Calculations on Zr6C2PN (R3) with PET-OMAD-S (machine-learned potential) yield a formation enthalpy of -1.04 eV atom⁻¹.
Calculations on orthorhombic TiSiO₄(100) surface (No. 65) (9.4 Å slab) with GGA-PBE yield an average nearest-neighbor distance of 1.790 Å, a geometric slab thickness excluding atomic radii of 8.773 Å and a smallest interatomic separation of 1.699 Å.
Calculations on neutral Cd on the Zn site (site 2 of 3) in trigonal ordered Cd₀.₂₅Zn₀.₇₅O (No. 156) (calculated in a cell of 32 atoms) with GGA-PBE yield a calculated energy gap between occupied and unoccupied states of 0.126 eV.
Calculations on ScInN2 (P4/nmm) with GGA-PBE yield a calculated largest eigenvalue gap in the neighborhood of the Fermi level of 0.515 eV and a calculated energy gap between occupied and unoccupied states of 0.515 eV.
Calculations on monoclinic LiSrSbS₃(010) surface (No. 14) (12.4 Å slab) with HSE06@PBE yield an ionization energy of 5.56 eV.
Experimentally, SiO2 (Pbcn) has a = 4.099, b = 5.018, c = 4.547 Å (powder, on the paper's own axes). Calculations on α-PbO2-type SiO₂ with GGA-PBE yield a unit cell dimension a of 4.114 Å, a b-axis length of 5.082 Å and a length of lattice vector c of 4.528 Å.
With r2SCAN+rVV10, we obtain for a neutral vacant Hf site (site 1 of 2) in orthorhombic ordered Hf₀.₇₅Zr₀.₂₅C (No. 47) (32-atom supercell, elemental reference states) a formation energy of 9.73 eV.
With GGA-PBE, we obtain for a free-standing 2D crystal of CrPS₄ a magnetic moment per atom of 0.50 μ_B/atom.
Calculations on Cu3Au-type MnNi₃(111) surface (4.1 Å slab) with LDA (remark: doubtful: it includes the strain energy of another functional's geometry) yield an E_surf of 2.57 J m-2.
With LDA, we obtain for As substituting for S (site 3 of 3) in HfZrSe3S3 (Pm) (1 in 12) (remark: doubtful: it includes the strain energy of another functional's geometry) a ΔE_sub of 2.27 eV.
Calculations on a free-standing 2D crystal of orthorhombic Ti₂N₂FBr (No. 25) (number of layers: 2) with PBE+D3(BJ) yield a calculated band gap of 0.19 eV.
Calculations on tetragonal ordered Ge₀.₅SiSn₀.₅C (No. 119) with MACE-MPA-0 (machine-learned potential) (remark: doubtful: it relaxed to a cell whose proportions differ from the given one's by over 8%) yield a Voigt–Reuss–Hill shear modulus of 46.85 GPa, a Young's modulus E in the Hill approximation of 123.8 GPa, a C11 of 177.9 GPa, a C12 of 56.11 GPa, a C13 of 101.3 GPa and a C33 of 172.3 GPa.